Calculated properties

Task: estimate the SevenNet-l3i5 (machine-learned potential) result for the point defect Cu_Zn in tetragonal As1 Na1 Zn1 [P4/nmm] (1 in 8).
Answer: substitution energy 0.4 eV

Task: estimate the CHGNet 0.3.0 (machine-learned potential) result for rhombohedral Cs1 F6 Sb1 [R-3].
Answer: volume 21 Å³ per atom
In the lab, it shows a volume of 18.62 Å³/atom (diffraction).

Task: estimate the PET-OMat-S (machine-learned potential) result for the neutral point defect Pd_Mn in cubic Fe1 Mn1 Pd6 [Fm-3m] (32-atom cell, from the pure elements).
Answer: E_f 1.0 eV

Q: What does PBE give for tetragonal Cu9 Ni1 Pt2 [P4/mmm] (remark: doubtful: it includes the strain energy of another functional's geometry)?
A: The ΔEf is 0.0 eV atom⁻¹.

Q: What does PBE give for the point defect Sb_Ge in tetragonal ordered Ge0.125Si0.875 [P-42m] (under -2.25% of biaxial strain in the (001) plane, 1 in 4) (remark: doubtful: it includes the strain energy of another functional's geometry)?
A: The substitution energy is 1.0 eV.

Q: What does HSE03 give for a (001)-oriented film of Cs1 I1 (about 8 Å thick)?
A: The EA is 1.3 eV.

Task: estimate the PBE result for the neutral point defect v_V in tetragonal O4 V1 Y1 [I4_1/amd] (36-atom cell).
Answer: total magnetic moment per cell 1 Bohr magnetons and maximum site-projected spin moment 0.376 Bohr magnetons

Q: What does r2SCAN give for orthorhombic ordered Ta0.25Nb0.75P [Pmm2] (remark: doubtful)?
A: The ΔEf is -1.1 eV atom⁻¹.